As measured, SnPtMn (F-43m) has a = 6.263 Å (diffraction). We ran AM05 on half-Heusler SnPtMn and found that its lattice constant a is 6.114 angstrom.
When cerium tritelluride (CeTe3) (space group Cmcm, #63) is calculated with optB86b-vdW, the spin magnetic moment of Ce is 0.68 Bohr magnetons.
We ran hybrid DFT (HSE06) on Nb2C (space group Pnma) and found that its lattice constant a is 10.884 angstrom, its lattice parameter b is 3.085 angstrom and its lattice parameter c is 4.946 angstrom.
When FeLa4Sb2Se10 (space group Pbcm, #57) is calculated with revPBE, the spin magnetic moment of Fe is 3.11 Bohr magnetons.
In experiments on CuAg3S2 (I41/amd), a = 8.663, c = 11.743 Å (jalpaite). We ran hybrid DFT (HSE06) on jalpaite (CuAg3S2) and found that its lattice constant a is 8.937 angstrom and its lattice parameter c is 11.579 angstrom.
When La4InSbS9 (P41212) is measured, the optical gap is 2.07 eV. We ran CAM-B3LYP on La4InSbS9 (space group P41212) (on the r2SCAN structure) and found that its computed band gap is 6.00 eV.
When In2Na2SiS6 (space group Cc, #9) is calculated with revPBE+D3, the ΔHf is -0.90 eV atom⁻¹.
In the lab, NbF5 (C2/m) shows a volume of 14.72 Å³/atom (diffraction). We ran revPBE on niobium pentafluoride (NbF5) (space group C2/m, #12) (remark: it relaxed far from the starting structure) and found that its mean atomic volume is 28.9 Å3/atom.
Experiment gives Nb2Cs3AsSe11 (Cc) a volume of 31.08 Å³/atom (diffraction). We ran vdW-DF2 on Nb2Cs3AsSe11 (space group Cc, #9) and found that its mean atomic volume is 35.3 Å3/atom.
In experiments on BaF2 (Fm-3m), a = 6.2 Å. When fluorite-type barium fluoride is calculated with RPBE, the lattice constant a is 6.358 angstrom.
When 211 MAX phase vanadium aluminum carbide is calculated with r2SCAN-L (remark: without LO-TO splitting), the ω_max(Γ) is 688 1/cm.
Measurements on Ir2EuSi2 (I4/mmm) find a volume of 16.78 Å³/atom (diffraction). When Ir2EuSi2 (space group I4/mmm, #139) is calculated with AM05, the mean atomic volume is 16.6 Å3/atom.
When potassium triniobate (KNb3O8) (space group Cmcm, #63) is calculated with DFT (r2SCAN), the ΔHf is -2.86 eV atom⁻¹.
Experiment gives Cu12Sb4S13 (I-43m) a = 10.327 Å (tetrahedrite, 298 K, X-ray diffraction). When Cu12Sb4S13 (space group I-43m) is calculated with revPBE+D3, the lattice constant a is 10.119 angstrom.
Experiment gives B4C (R-3m) a = 5.598, c = 12.12 Å (boron carbide type). We ran vdW-DF3-opt2 on rhombohedral boron carbide and found that its lattice constant a is 5.629 angstrom and its lattice parameter c is 12.077 angstrom.
In the lab, CrCl3 (phase not stated) shows a cohesive energy of 3.19 eV per atom (heats of formation). We ran DFT (r2SCAN) on monoclinic chromium(III) chloride and found that its cohesive energy (Ec) is 3.36 eV atom⁻¹.
Experiment gives LiCl (Fm-3m) a static permittivity of 10.62. When rock-salt lithium chloride (space group Fm-3m, #225) is calculated with RPBE, the total (electronic + ionic) dielectric constant is 22.8.
Experiment gives SrTiO3 (Pm-3m) a = 3.92 Å (single crystal). When cubic SrTiO3 (space group Pm-3m) is calculated with revTPSS, the lattice constant a is 3.917 angstrom.
As measured, K2Se (Fm-3m) has a = 7.692 Å (antifluorite). We ran PBE0 on antifluorite K2Se (space group Fm-3m) and found that its lattice constant a is 7.701 angstrom.
We ran hybrid DFT (HSE06) on Re2P (space group Pnma, #62) and found that its ΔHf is -0.40 eV atom⁻¹.
Experimentally, ThO2 (Fm-3m) has a formation enthalpy of -1227 kJ/mol (298 K). We ran revTPSS on thorianite (thorium dioxide) and found that its ΔHf is -3.91 eV atom⁻¹.
When AlO(OH) (Pnma) is measured, a = 9.425, b = 2.845, c = 4.401 Å (diffraction, on the paper's own axes). When diaspore (aluminum oxyhydroxide) (space group Pnma, #62) is calculated with AM05, the lattice constant a is 9.429 angstrom, the lattice parameter b is 2.849 angstrom and the lattice parameter c is 4.377 angstrom.
We ran mBJ on RbBiGeS4 (space group P21/c) (on the r2SCAN+rVV10 structure) and found that its computed min. direct gap is 2.66 eV.
When Zn3P2S8 (space group P-4n2, #118) is calculated with DFT (PBE), the ΔHf is -0.47 eV atom⁻¹.